Calculated properties

In experiments on bulk GaAs0.5Sb0.5 (alloy, F-43m), the band gap is 0.81 eV. r²SCAN+D3(BJ)-ATM gives an ordered GaAs0.5Sb0.5(11-20) slab (#156) (film thickness 6.3 Å) a computed smallest direct gap of 1.201 eV. MACE-MPA-0 (machine-learned potential) predicts that the point defect Cl_{Se} in BiCuSeO (#129) (1/8 substitution) has a substitution energy of -0.71 eV. In the lab, ScPtSb (F-43m) shows a = 6.312 Å (powder). DFT (PBEsol) predicts that half-Heusler ScPtSb has a lattice constant a of 6.312 Å, a density of 9.557 g/cm³, a mean distance to the nearest neighbour of 2.733 Å and a mean distance from Pt to its 8 nearest neighbours of 2.733 Å. When FeO (NaCl type, Fm-3m) is measured, the work function is 3.85 eV. DFT (PBE) predicts that the (101) face of iron monoxide (FeO) (#131) (film thickness 9.9 Å) (remark: not the ground state) has a work function of 4.97 eV. DFT (PBEsol) gives a BeTiCTe(11-20) slab (#160) (film thickness 6.7 Å) (remark: doubtful: the cells may differ in a second way, such as a distortion that only some of them made, so their differences needn't come from the stated change) an electron affinity of 4.01 eV. PBE+D3(BJ) predicts that a two-dimensional crystal of hafnium trisulphide (HfS3) (#11) (layer count 1) has an electron affinity of 4.83 eV. PET-MAD-S 1.6 (machine-learned potential) predicts that a PbCdSTe(11-20) slab (#160) (film thickness 4.3 Å) has a surface energy of 0.15 J/m2. DFT (PBEsol) predicts that the point defect Se_{P} in trimagnesium diphosphide (Mg3P2) (#224) (6.25% Se-doped) (remark: doubtful) has a net spin moment of the cell of 0.180 μB and a largest spin moment on one atom of 0.001 μB. DFT (PBEsol) gives VNbCN (#156) (at a (0001) biaxial strain of -1.5%) a density of states within about 0.4 eV of the Fermi level of 0.467 states/eV per atom. DFT (PBEsol) gives a TaNbCN(11-20) slab (#160) (film thickness 7.8 Å) a mean distance to the nearest neighbour of 2.092 Å, a distance between the film's outermost nuclei of 6.330 Å and a shortest distance between two atoms of 2.055 Å. PET-OMat-S+D3(BJ) (machine-learned potential) predicts that the neutral point defect V_{S} (next to 3 Tl) in TlGaSSe (#156) (vs. pure elements, 32 atoms/cell) has a formation energy of 1.26 eV. DFT (PBE) gives the (001) surface of beta-FeB (Pnma) (8.0 Å film) a density of states within about 0.2 eV of the Fermi level of 0.641 states/eV per atom, a spin polarisation near the Fermi level of -32.21 % and a largest spin moment on one atom of 2.076 μB. r²SCAN+D3(BJ) gives the (11-20) face of distrontium nitride (Sr2N) (#166) (film thickness 9.5 Å) (remark: doubtful: it includes the strain energy of another functional's geometry) a surface energy of 0.79 J/m2. DFT (PBE) gives Sr2TiSnO6 (#87) a computed smallest direct gap of 2.856 eV. SevenNet-0 (machine-learned potential) predicts that the neutral point defect V_{O} (site 3 of 4) in CaZrNb2O8 (#5) (vs. pure elements, 24 atoms/cell) has a formation energy of 5.24 eV. DFT (r2SCAN) gives ScPb2BiO6 (Amm2) a volume of 14.7 Å³/atom. In the lab, Au (Fm-3m) shows a mean surface energy of 1.41 J/m² (near melting point). DFT (PBEsol) gives a fcc gold(001) slab (film thickness 8.3 Å) a surface energy of 1.19 J/m2. DFT (PBEsol) gives Y3AlO6 (R3) (remark: doubtful) a hole mass (harmonic mean over directions) of 2.121 m_e. PBE+D3(BJ) predicts that a Ga2Al2C3(11-20) slab (#166) (film thickness 6.7 Å) has an ionization potential of 4.78 eV. SCAN predicts that the point defect As_{S} in ordered BeSe0.75S0.25 (#215) (1/4 substitution) has a computed widest gap near the Fermi level of 2.664 eV and a computed gap between filled and empty levels of 0.000 eV. As measured, bulk Cd0.5Zn0.5Se (alloy, F-43m) has a band gap of 2.1 eV (experimental value quoted from Adachi's 2009 compilation). HSE06@PBE predicts that an ordered Cd0.5Zn0.5Se(11-20) slab (#156) (film thickness 12.4 Å) has a computed smallest direct gap of 2.267 eV. WC gives the point defect Pd_{Au} in SrAuSi3 (#107) (+0.75% biaxial strain in the (001) plane (indexed on the ordered cell), 1 in 9) a density of states within about 0.4 eV of the Fermi level of 0.271 states/eV per atom. HSE06@PBE predicts that an ordered GaSe0.5S0.5(100) slab (#31) (film thickness 7.5 Å) has an electron affinity of 4.18 eV. DFT (PBE) gives NaAgN2O4 (#8) a mean electronic relative permittivity of 2.871 and a long-wavelength refractive index (mean over directions) of 1.694. SevenNet-0 (machine-learned potential) predicts that Pt2Pd2AlZn3 (#42) (remark: doubtful: it relaxed to a cell whose proportions differ from the given one's by over 8%) has a volume of 14.7 Å³/atom. DFT (r2SCAN) predicts that the point defect Bi_{Se} in CrNiSe2 (#164) (1/18 substitution) (remark: doubtful: it includes the strain energy of another functional's geometry) has a substitution energy of 2.36 eV. DFT (PBE) predicts that LiAg2Ga (#225) has a volume of 16.2 Å³/atom. DFT (r2SCAN) predicts that As substituting for P (next to 6 Os and 3 Zr) in ZrOsP (P31m) (1 in 9) has a lattice constant a of 6.424 Å, a lattice constant c of 3.905 Å, a mean distance from the doped site to its 9 nearest neighbours of 2.619 Å and a change in volume per atom of 0.972 %. DFT (PBE) predicts that an ordered Ta0.5Nb0.5N(11-20) slab (#187) (film thickness 6.0 Å) has a surface energy of 2.49 J/m2. DFT (r2SCAN) predicts that the neutral point defect V_{N} (next to 6 Zr) in ordered Zr0.5Ti0.5N (#166) (periodic cell with 32 atoms) has a density of states within about 0.4 eV of the Fermi level of 0.364 states/eV per atom. DFT (PBE) gives an orthorhombic TiNiSi(010) slab (film thickness 5.4 Å) a density of states within about 0.2 eV of the Fermi level of 1.274 states/eV per atom. HSE06@PBE predicts that Al2BP3 (#119) has a computed smallest direct gap of 1.808 eV.